## CsGeB3O7 (Pna21)
GGA-PBE results
cell volume per atom: 14.7 Å³ per atom
observed: volume 13.69 Å³/atom (293 K, diffraction)

## α-cobalt orthosilicate
vdW-DF-cx results
ΔHf: -1.56 eV/atom
observed: formation enthalpy -1398.7 kJ/mol (orthorhombic, 298 K)

## tetrahydroxydiboron (H4B2O4) (P21/c, #14)
HSE results
ΔHf: -1.42 eV/atom
observed: H4B2O4 (phase not stated): formation enthalpy -335.6 kcal/mol (single crystal, 298 K, reaction calorimetry)

## Li3NiCoMnO6 (C2)
LDA results
cell length a: 4.853 Å
length of lattice vector b: 8.447 Å
unit cell dimension c: 4.884 Å
crystallographic angle β: 109.43 degrees

## strontium lithium nitridoaluminate (LiSrAl3N4) (P-1, #2)
B3LYP results
ΔHf: -1.38 eV/atom

## Bi12SiO20 (I23)
optB88-vdW results
ΔHf: -1.54 eV/atom

## scheelite lithium lutetium fluoride
r²SCANh results
ΔHf: -4.05 eV/atom

## Sr2SnSe5 (P21212, #18)
rev-vdW-DF2 results
ΔHf: -1.23 eV/atom

## cesium germanium iodide (CsGeI3) (R3m, #160)
HSEsol results
theoretical Eg: 1.03 eV
observed: band gap 1.6 eV

## BaV6O11 (P63/mmc, #194)
rev-vdW-DF2 results
ΔHf: -2.62 eV/atom

## bismuth copper oxyselenide (BiCuOSe) (P4/nmm, #129)
LDA results
G (polycrystalline average): 38.0 GPa
polycrystalline Young's modulus E: 101 GPa
ν_iso: 0.324
c11: 168 GPa
c12: 74.9 GPa
c13: 71.4 GPa
observed: Young's modulus 76.5 GPa (298 K), Poisson's ratio 0.25

## diamond-cubic germanium
MS2 results
remark: without LO-TO splitting
highest optical phonon frequency at Γ: 297 cm^-1
observed: highest zone-centre phonon 301 cm⁻¹ (diamond type, Raman scattering)

## cubic perovskite cesium calcium chloride
B3LYP results
ΔHf: -2.54 eV/atom

## NaCaB5O6(OH)6·5H2O (P-1, #2)
LDA results
cell length a: 6.413 Å
length of lattice vector b: 8.440 Å
unit cell dimension c: 12.402 Å
interaxial angle alpha: 105.04 degrees
crystallographic angle β: 90.77 degrees
angle between the a and b axes: 107.71 degrees

## Tl4PbTe3 (I4/mcm)
r²SCAN results
cell volume per atom: 33.4 Å³ per atom
observed: volume 31.96 Å³/atom (diffraction)

## spinel mercury chromium sulfide
r²SCAN+D4 results
remark: without LO-TO splitting
highest optical phonon frequency at Γ: 389 cm^-1

## Li2PbGeS4 (I-42m, #121)
optB86b-vdW results
cell volume per atom: 20.8 Å³ per atom

## LuFeO3 orthoferrite
r²SCAN results
cohesive energy: 6.25 eV/atom

## chalcopyrite lithium gallium telluride
r²SCANh results
ΔHf: -0.78 eV/atom

## LiBaB9O15 (R-3c, #167)
HSEsol results
theoretical smallest direct band-gap energy Eg,dir: 7.42 eV

## cesium antimony iodide (Cs3Sb2I9) (P-3m1, #164), on the r2SCAN+rVV10 structure
HLE17 results
theoretical Eg: 1.79 eV
observed: band gap 2.05 eV (layered perovskite)

## fcc palladium hydride
LDA results
compression modulus: 220 GPa
observed: bulk modulus 147 GPa (X-ray diffraction to 100 GPa)

## Sr(NO3)2 (Pa-3)
vdW-DF-cx results
ΔHf: -1.22 eV/atom
observed: formation enthalpy -967 kJ/mol

## alpha-alumina (R-3c, #167)
MS2 results
cell volume per atom: 8.5 Å³ per atom
observed: volume 8.47 Å³/atom (300 K, diffraction)

## ScAlO3 perovskite (Pnma)
RPBE results
cell length a: 5.290 Å
length of lattice vector b: 7.385 Å
unit cell dimension c: 5.007 Å
observed: a = 5.232, b = 7.205, c = 4.937 Å (283 K, diffraction, on the paper's own axes)

## bismuth thiophosphate (BiPS4) (Ibca, #73)
MS2 results
cell length a: 11.152 Å
length of lattice vector b: 10.711 Å
unit cell dimension c: 19.669 Å
observed: a = 10.601, b = 11.112, c = 19.661 Å (diffraction, on the paper's own axes)

## Pd2Al (Pnma, #62)
HSEsol results
ΔHf: -1.00 eV/atom

## titanite-type CaSi2O5
revPBE results
ΔHf: -2.65 eV/atom
observed: CaSi2O5 (P-1): formation enthalpy -2483 kJ/mol, or -3.217 eV per atom (by high-temperature oxide melt calorimetry)

## Ba2YGaTe5 (Cmc21)
SCAN results
cell volume per atom: 36.2 Å³ per atom
observed: volume 34.73 Å³/atom (153 K, diffraction)

## marcasite-type RuAs2 (Pnnm)
HSE06+D3 results
cell length a: 5.359 Å
length of lattice vector b: 6.112 Å
unit cell dimension c: 2.916 Å
observed: a = 5.428, b = 6.183, c = 2.969 Å (diffraction, on the paper's own axes)

## lanthanum calcium oxyborate (Ca4LaO(BO3)3) (Cm, #8)
PBE0 results
G (polycrystalline average): 41.7 GPa
polycrystalline Young's modulus E: 110 GPa
ν_iso: 0.316
c11: 159 GPa
c12: 65.0 GPa
c13: 79.0 GPa

## α-BaZn2As2 (Pnma), on the r2SCAN structure
HSE06 with spin-orbit coupling results
theoretical Eg: 0.71 eV
observed: BaZn2As2 (tetragonal ThCr2Si2-type (beta), I4/mmm): band gap 0.23 eV (ceramic, four-probe dc conductivity)